Calculated properties

- UAgAl in No. 194: LDA near-Fermi-level density of states (DOS, window half-width ≈ 0.2 eV) 1.575 states/eV per atom, spin polarization near E<sub>F</sub> 36.44 %, maximum site-projected spin moment 2.302 Bohr magnetons
- Lu<sub>3</sub>CP in No. 63, at the lattice parameters of Sc<sub>3</sub>CP: PET-OMAD-S (machine-learned potential) Hill-averaged shear modulus G<sub>H</sub> 50.77 GPa, Hill-averaged Young's modulus 135.2 GPa, ν<sub>VRH</sub> 0.332, longitudinal wave velocity of the polycrystalline aggregate 4.147 km/s, polycrystalline transverse sound velocity 2.081 km/s, θ<sub>D</sub>^el 275.3 K
- BaAl<sub>2</sub>ZrO<sub>6</sub> in No. 14, at p = 2.5 GPa: HSE06@PBE computed minimum vertical band gap 5.798 eV
- Nb3MoAl2C2 in P3m1: HSE12s (remark: without LO-TO splitting) highest phonon wavenumber at q = 0 (without LO–TO splitting) 672 cm-1
- CrNi<sub>6</sub>Sb in No. 123: PBEsol (remark: without LO-TO splitting) highest phonon wavenumber at q = 0 (without LO–TO splitting) 287 cm-1
- Y<sub>3</sub>Ni<sub>2</sub>MnAl<sub>3</sub> in No. 189, 120° spiral magnetic order: WC computed E<sub>gap</sub> 0.00 eV
- La<sub>3</sub>Au<sub>3</sub>Bi<sub>4</sub> in No. 220: HSE06 computed minimum vertical band gap 0.797 eV
- Ga<sub>4</sub>Al<sub>2</sub>As<sub>3</sub>Sb<sub>3</sub> in No. 156, +1.5% isotropic strain within the (0001) plane: r2SCAN computed E<sub>gap</sub> 0.00 eV
- InCuO in P21/m: r2SCAN lattice constant a 6.226 Å, unit-cell edge length b 5.662 Å, length of lattice vector c 6.389 Å, ρ 6.285 g/cm^3, avg. NN distance r<sub>NN</sub> 2.001 Å, lattice angle β of the conventional cell 114.2 deg
- CrPt<sub>4</sub>Ni<sub>3</sub> in No. 139, -3.6% [001] uniaxial strain, lateral dimensions fixed: HSE06 computed E<sub>gap</sub> 0.00 eV
- Te<sub>3</sub>P<sub>4</sub> in No. 166: r²SCAN+D3(BJ) V/N 22.3 A^3/atom
- Sr<sub>2</sub>LaInTe<sub>4</sub> in No. 10: r2SCAN bulk elastic modulus 35 GPa
- Fe<sub>5</sub>CoPd<sub>4</sub> in No. 65: SevenNet-l3i5 (machine-learned potential) (remark: without LO-TO splitting) highest phonon wavenumber at q = 0 (without LO–TO splitting) 282 cm-1
- FeS<sub>6</sub>F<sub>2</sub> in No. 2, collinear AFM, moments changing sign from one (010) plane to the next: r²SCAN+rVV10 ρ 2.880 g/cm^3, avg. NN distance r<sub>NN</sub> 1.999 Å
- Sn2Zn4SSe5 in Cm: PET-MAD-S 1.6 (machine-learned potential) bulk elastic modulus 41 GPa
- Sn<sub>3</sub>Cl<sub>4</sub>Br<sub>2</sub> in No. 164: LDA (VWN) hole effective mass (harmonic mean over directions) 1.610 m_e
- Ni<sub>5</sub>Al<sub>6</sub> in No. 71: PET-OMat-S (machine-learned potential) V/N 12.8 A^3/atom
- Pb<sub>4</sub>Sn<sub>3</sub>S<sub>6</sub>Se in No. 8, uniaxial strain ∥ [010]: -1%: SG4 strain energy per atom 0.491 meV atom⁻¹, axial stress under uniaxial loading (tensile positive) -0.603 GPa
- FeCoPt<sub>2</sub> in No. 123: r2SCAN (remark: doubtful: it includes the strain energy of another functional's geometry) formation energy -0.29 eV/atom
- Ti2W2Co2NiPt in Cmmm, +1% biaxial strain in the (001) plane: SevenNet-0 (machine-learned potential) strain energy per atom 2.468 meV atom⁻¹, half-trace of the in-plane stress tensor (compression negative) 2.756 GPa
- W in Fd-3m: HSE06 near-Fermi-level density of states (DOS, window half-width ≈ 0.2 eV) 0.855 states/eV per atom
- CoIrPt<sub>4</sub>Al<sub>8</sub> in No. 12: PET-OMAD-S (machine-learned potential) V/N 14.8 A^3/atom
- Cu<sub>2</sub>Cr<sub>3</sub>SbSe<sub>8</sub> in No. 166, parallel spin configuration: PBEsol lattice constant a 7.279 Å, length of lattice vector c 18.58 Å, ρ 6.056 g/cm^3, avg. NN distance r<sub>NN</sub> 2.429 Å
- carbon diselenide (CSe<sub>2</sub>) in No. 64, at p = 6 GPa: HLE17 computed E<sub>gap</sub> 1.14 eV
- Cd<sub>3</sub>Hg<sub>2</sub>ZnTe<sub>6</sub> in No. 156, +2.4% isotropic strain within the (0001) plane: r2SCAN strain energy per atom 8.575 meV atom⁻¹, half-trace of the in-plane stress tensor (compression negative) 1.692 GPa
- ScPdNiGa in No. 216: r2SCAN V/N 14.8 A^3/atom
- TiZrNbN<sub>2</sub> in No. 160: BEEF-vdW computed E<sub>gap</sub> 0.00 eV
- thallium bismuth sulfide (TlBiS<sub>2</sub>) in No. 160: HSE06 V/N 27.7 A^3/atom; vs measured: TlBiS2 (R-3m): volume 26.59 Å³/atom (295 K, diffraction)
- NaCuSe in No. 67: PBEsol formation energy -0.47 eV/atom
- K<sub>2</sub>Au<sub>2</sub>SnTe<sub>4</sub> in No. 21: HSE06 V/N 33.6 A^3/atom
- calcium astatide (CaAt<sub>2</sub>) in No. 164: HSE06+D3 V/N 44.8 A^3/atom
- Fe<sub>6</sub>O in No. 162: PET-OMat-S (machine-learned potential) (remark: doubtful: the cell is unstable against strain in DFT) bulk elastic modulus 69 GPa